Computed values

| Crystal | Space group | System | Theory | Result | experiment |
|---|---|---|---|---|---|
| rutile GeO2 | P42/mnm | +0.75% uniaxial strain along [110] | HSE06+D3(BJ) | theoretical band gap 3.02 eV | unstrained GeO2 (rutile, P42/mnm): band gap 4.68 eV |
| KLaHfTiO6 | No. 25 | +2.4% (100) biaxial strain | r²SCANh | theoretical smallest direct gap 4.110 eV | - |
| Ge2SSe3 | No. 5 | under uniaxial strain of +1.6% in the [001] direction | r2SCAN | static dielectric constant 8.8 | - |
| Fe2SbBr | No. 166 | - | AM05 | net magnetic moment 1.24 μB per atom | - |
| Hg4S3Se | No. 156 | - | MACE-MPA-0 (machine-learned potential) | bulk modulus 45 GPa | - |
| TlNiO3 | No. 161 | - | LDA | density of states within about 0.4 eV of the Fermi level 0.446 states/eV per atom; largest spin moment on one atom 0.000 μB | - |
| TiS | No. 186 | - | PBEsol | formation energy -1.07 eV per atom | TiS (P63/mmc): formation enthalpy -1.398 eV/atom (thermochemical tables of Kubaschewski et al.) |
| SnSi5C6 | No. 8 | -2.4% (001) biaxial strain | PBEsol | theoretical smallest direct gap 2.459 eV | - |
| Cd2SeTe | No. 166 | - | LAK | density of states within about 0.2 eV of the Fermi level 0.180 states/eV per atom; mean Fermi velocity 4.425 10⁵ m/s | - |
| Al2GaAs3 | No. 119 | - | LDA | mean electron effective mass 0.10 electron masses | - |
| Pb2TiSnO6 | Pmm2 | - | MACE-MPA-0 (machine-learned potential) | lowest optical phonon at the zone centre (negative if imaginary) -40.97 cm⁻¹ | - |
| Hf3Ti5Si8 | Pm | +1% biaxial strain in the (001) plane | PBE | lattice constant a 6.766 Å; lattice constant b 3.741 Å; lattice constant c 10.14 Å; density 6.464 g/cm³; mean distance to the nearest neighbour 2.531 Å; shortest distance from Ti to its first shell of neighbours 2.548 Å | - |